Sr2InTaO6 (I4/m): theory against experiment

### Lattice constant c
| source | value | notes |
|---|---|---|
| GGA-PBEsol | 8.229 Å | calculated |
| r²SCAN | 8.264 Å | calculated |
| experiment | 8.193 Å | diffraction |

### Volume
| source | value | notes |
|---|---|---|
| GGA-PBE | 13.8 Å³/atom | calculated |
| r2SCANh | 13.33 Å³/atom | calculated |
| GGA-PBEsol | 13.36 Å³/atom | calculated |
| HSE | 13.39 Å³/atom | calculated |
| PET-OMat-S (machine-learned potential) | 13.84 Å³/atom | calculated |
| MACE-MPA-0 (machine-learned potential) | 13.9 Å³/atom | calculated |
| r²SCAN | 13.43 Å³/atom | calculated |
| experiment | 13.68 Å³/atom | diffraction |

### Lattice constant a
| source | value | notes |
|---|---|---|
| GGA-PBEsol | 5.681 Å | calculated |
| r²SCAN | 5.716 Å | calculated |
| experiment | 5.778 Å | diffraction |